Computed values

fluorite-type CoSi2 [Fm-3m], -1% biaxial strain in the (001) plane / GFN1-xTB (tight binding) / energy relative to the unstrained structure 1.054 meV per atom / half-trace of the in-plane stress tensor (compression negative) -1.347 GPa
monoclinic Co4GeSi3 [Pm] / GGA-PBE (remark: doubtful: it includes the strain energy of another functional's geometry) / ΔE_f -0.38 eV/atom
HfZrGe2O8 [Cm] / MACE-MPA-0 (machine-learned potential) (remark: without LO-TO splitting) / highest Γ-point phonon frequency 775 cm⁻¹
monoclinic HfZr3O8 [C2/c] / GGA-PBE (remark: doubtful: it includes the strain energy of another functional's geometry) / ΔE_f -3.41 eV/atom
cubic Ag2SnBr6 [Fm-3m] / r²SCAN / ΔE_f -0.49 eV/atom
cubic Mg2ZrSnO6 [Fm-3m] / GGA-PBEsol / electron effective mass 0.27 mₑ
trigonal ScCu2AlO4 [P-3m1] / GGA-PBEsol / min. optical phonon freq. at Γ (imag. as negative) 57.06 cm⁻¹
1T-PdSe2, at a pressure of 3 GPa / GGA-PBEsol / theoretical E_g 0.00 eV [measured: PdSe2 (distorted pyrite-type orthorhombic, Pbca) at ambient pressure: band gap = 0.4 eV]
monoclinic Ti3MoSi3Ge [Pm], ε_[100] = -3%, uniaxial / PET-MAD-S 1.6 (machine-learned potential) / energy relative to the unstrained structure 3.780 meV per atom / uniaxial stress (tension positive) -3.077 GPa
tetragonal Fe8Co7Ni [P4/mmm], biaxial ε_∥ = -0.5%, (001) plane / WC / mean density of states in a window of roughly ±0.4 eV centred on E_F 0.818 states/eV per atom / spin polarization P close to the Fermi level -59.14 % / maximum local spin moment 2.833 μB
tetragonal Na2PtH4 [I4/mmm] / GGA-PBEsol / elastic stiffness coefficient c33 49.20 GPa / elastic stiffness coefficient c44 10.42 GPa / isotropic Poisson ratio (VRH) 0.277 / longitudinal wave velocity of the polycrystalline aggregate 3.082 km s⁻¹ / transverse sound velocity v_t of the polycrystalline aggregate 1.713 km s⁻¹ / θ_D^el 243.3 K
orthorhombic Ti2CoNi3Si6 [Amm2], ε_[001] = +2%, uniaxial / GGA-PBEsol / longest Ni–neighbour distance in the first coordination sphere 2.465 Å / average lateral strain -0.725 %
MgZn4S5 [R3m], at 4 GPa / DFT-LDA / average volume per atom 18.4 Å3/atom
SnO [F-43m] / vdW-DF / average volume per atom 22.2 Å3/atom [measured: SnO (P4/nmm): volume = 18.13 Å³/atom (296 K, diffraction)]
tetragonal PbTiO3 [P4mm], biaxial ε_∥ = +1%, (001) plane / GGA-PBEsol (remark: doubtful: the result may have an error that comes from the set-up or the analysis) / electron effective mass 0.78 mₑ
InAlO3 [R-3c] / GGA-PBEsol / electron effective mass 0.28 mₑ